DFT results

CaReN3 [Cc] by r2SCAN => crystallographic density D_x 4.18 g/cm3, energy above the lowest-energy combination of other phases 150 meV/atom, atomisation energy per atom 5.35 eV per atom
ilmenite-type CaSnO3 by r2SCANh => volume per atom 13.3 A^3/atom; vs lab value: volume 13.29 Å³/atom (diffraction)